DFT results

When CdInSbS (R3m) is calculated with HSE, the atomic volume is 30 Å3/atom. When Ag2 Fr1 Rb1 Te2 (P3̄m1) (at 4.5 GPa) is calculated with HISS, the atomic volume is 32 Å3/atom. When Mg1 P3 Sb1 Sn2 Zn1 (P1) is calculated with r2SCAN+SOC, the atomic volume is 26 Å3/atom. We ran DFT-LDA on HfTiTe6 (Pm) and found that its atomic volume is 26 Å3/atom. When Pd (Fm-3m) is measured, the volume is 14.75 Å³/atom (diffraction). We ran TPSS on palladium (Pd) and found that its atomic volume is 15 Å3/atom. We ran GGA-PBEsol on Hf5 Mo1 (Cmmm) and found that its atomic volume is 20 Å3/atom. We ran r²SCAN on Cd5 Mg2 S1 Te6 (R3m) and found that its atomic volume is 33 Å3/atom. When LaZnSi (P-6m2) (+1% biaxial strain in the (0001) plane) is calculated with r2SCAN-L, the atomic volume is 23 Å3/atom. When Sc3Pd2Cu (P4/mmm) is calculated with SG4, the atomic volume is 17 Å3/atom. When Mg1 N2 Ti1 (R3̄m) (at 3 GPa) is calculated with B3PW91, the atomic volume is 10 Å3/atom. Experimentally, Li2O (Fm-3m) has a volume of 8.26 Å³/atom (diffraction). We ran PET-OMat-S (machine-learned potential) on antifluorite lithium oxide and found that its atomic volume is 8 Å3/atom. We ran DFT-LDA on ordered Al₁.₅In₀.₅S₃ (R3) and found that its atomic volume is 18 Å3/atom. When Ge1 Pt2 (P6₃/mmc) is calculated with r²SCAN, the atomic volume is 16 Å3/atom. We ran EAM (force field) on Al1 Cu1 Ni1 Ti1 (P6₃mc) and found that its atomic volume is 15 Å3/atom. When NbSe2 (P-6m2) at ambient pressure is measured, the volume is 21.56 Å³/atom (diffraction). When NbSe2 (P42/mnm) (at 2.5 GPa) is calculated with r²SCAN, the atomic volume is 23 Å3/atom. We ran PET-OMAD-S (machine-learned potential) on Mg1 Pt2 Ta1 (P4/mmm) and found that its atomic volume is 16 Å3/atom. When C1 Ta1 Ti1 (R3m) is calculated with HSE, the atomic volume is 13 Å3/atom. When Be1 Pb1 Sn2 Te4 (P2/m) is calculated with GGA-PBEsol, the atomic volume is 29 Å3/atom. When Ca1 In1 Zn1 (I4/mmm) is calculated with DFT-LDA, the atomic volume is 23 Å3/atom. We ran HSE on Ni8 W1 (I4/mmm) and found that its atomic volume is 11 Å3/atom. When Pd1 Pt1 (P6̄m2) is calculated with SOGGA, the atomic volume is 15 Å3/atom. When Mn1 P4 Ru1 (P2/m) is calculated with SevenNet-l3i5 (machine-learned potential), the atomic volume is 14 Å3/atom. In the lab, Ca1 O7 Si2 Zr1 (C2) shows a volume of 12.38 Å³/atom (diffraction). We ran SevenNet-0+D3(BJ) (machine-learned potential) on Ca1 O7 Si2 Zr1 (C2) and found that its atomic volume is 13 Å3/atom. We ran GGA-PBEsol on Hf1 N4 Ta1 Zr2 (P2/m) and found that its atomic volume is 11 Å3/atom. We ran HSE on Ag1 Cu1 In2 S2 Se2 (P1) and found that its atomic volume is 25 Å3/atom. We ran GGA-PBEsol on TiY3N4 (Pm) and found that its atomic volume is 15 Å3/atom. When Al2 Ga4 N4 P1 Sb1 (Cm) is calculated with PET-OMat-S (machine-learned potential), the atomic volume is 15 Å3/atom. We ran HISS on Au2 Ga1 Pd1 (Fmmm) and found that its atomic volume is 16 Å3/atom. We ran HSE12s on VNi (P21/m) (+1.6% uniaxial strain along [010]) and found that its atomic volume is 11 Å3/atom. When Hg1 Se1 Te2 Zn2 (P3m1) is calculated with r²SCAN, the atomic volume is 29 Å3/atom. We ran r2SCAN+D3(BJ) on HfSSe (P3m1) (-3% biaxial strain in the (0001) plane) and found that its atomic volume is 22 Å3/atom. We ran r²SCAN on Ge4 Pb3 Si4 Sn1 (P1) and found that its atomic volume is 27 Å3/atom.